crystal	symmetry	method	result	measured
NaLuHgF6	P-1	PBE0	atomic volume 12 Å3/atom	-
Cs₃Sb₂I₃Br₆	P3m1	r2SCAN+rVV10	computed minimum direct band gap 1.84 eV	-
CuTi₂O₅	Cc	the learned potential PET-MAD, at its own relaxed structure and not DFT's	volume V after geometry optimisation with a machine-learned force field 10.20 Å3/atom; MLFF-predicted E_form after MLFF relaxation -2.597 eV/atom; ΔE_MLIP vs. competing phases (all phases MLIP-relaxed) 87 meV atom⁻¹	-
Y₃MnN	Pm3̄m	r2SCAN	E_f -0.7 eV/atom	-
germanium tetrachloride	I4̄3m	r2SCAN	atomic volume 38 Å3/atom	GeCl4 (P21/c): volume = 29.76 Å³/atom (193 K, diffraction)
RuO2	P42/mnm	r2SCAN	density 7.03 g cm⁻³; decomposition energy ΔEd (compound minus competing phases) -208 meV atom⁻¹; cohesive energy 5.19 eV/atom; density of states at the Fermi energy 0.38 per eV per atom	density = 6970 kg/m³ (tetragonal, 298 K), cohesive energy = 5.02 eV per atom (heats of formation)
AgBr₂	P1̄	HSEsol	atomic volume 29 Å3/atom	-
Ca₂Fe₇Ge₅	I4/mmm	PBEsol	atomic volume 15 Å3/atom	-
cotunnite-type zirconia	-	HSE06	computed band-gap energy 4.5 eV	ZrO2 (phase not stated): band gap = 5.8 eV (indirect)
Cs₂AgTaS₄	Fddd	PBE	density 4.10 g cm⁻³; cohesive energy 4.15 eV/atom	-
Mn₃Pd₂F₁₀	P2₁/c	r2SCAN+U fit to orders, Monte Carlo	Néel point from a spin-model fit to magnetic orders 169 K	-
CsBaInThTe5	Cmc21	r2SCAN+rVV10	decomposition energy ΔEd (compound minus competing phases) 38 meV atom⁻¹	-